Calculated properties

At the PBEsol0 level, ThOsH6 (space group R-3m) (P = 6 GPa) shows a volume of 7.9 Å³ per atom.
At the GLLB-SC level, MgHgSe2 (space group I-42d) (+1% uniaxial strain along [001]) shows a calculated smallest direct gap of 1.885 eV.
According to BEEF-vdW, Sc3Bi2S (space group C2/m) has a calculated band gap of 0.00 eV.
According to DFT-PBEsol, PdNiGaAl (space group P4mm) has a resistivity at 300 K of 11.1 μΩ cm.
According to DFT-r2SCAN, CaNb2O6 (space group C2/m) (+1% equibiaxial strain in (001)) has a lowest optical phonon at the zone centre (negative if imaginary) of 135.0 cm⁻¹, a mean electronic relative permittivity of 3.958 and a long-wavelength refractive index (mean over directions) of 1.989. As measured, unstrained CaNb2O6 (Pbcn) has a refractive index of 2.1 (along b, immersion in S-Se melts).
According to LAK, ordered Sn0.5Ge0.5 (space group Pmma) (P = 2 GPa) has a calculated band gap of 0.00 eV.
According to DFT-r2SCAN, BeCdGe2As4 (space group I-4) (+2% axial strain along [001] at fixed cross-section) (remark: without LO-TO splitting) has a highest zone-center phonon frequency of 457 cm⁻¹.
At the DFT-PBEsol level, Ga2AlPN2 (space group Imm2) shows a volume of 13.7 Å³ per atom.
According to DFT-HSE06, La4Cd3Ga (space group R-3m) (with the lattice vectors of La4Zn3Ga) has a density of states within about 0.2 eV of the Fermi level of 0.966 states/eV per atom.
At the BLYP level, ordered Al0.4Ga0.6Sb0.4As0.6 (space group Cm) (remark: doubtful: it includes the strain energy of another functional's geometry) shows an energy of mixing from Al5Sb2As3 and Ga5Sb2As3 in the Cm structure of -5.903 meV/atom.
According to MACE-MPA-0 (machine-learned potential), RbNa2AgO2 (space group Pnnm) has a shear modulus (Hill average) of 14.78 GPa, a Young's modulus (Hill average) of 38.53 GPa, a Poisson's ratio (Hill average) of 0.304, a longitudinal speed of sound in a polycrystal of 3.743 km/s, a transverse speed of sound in a polycrystal of 1.987 km/s and an elastic Debye temperature of 243.3 K.
At the DFT (LDA) level, Tl4BiSb3 (space group I4/mmm) shows a volume of 28.3 Å³ per atom.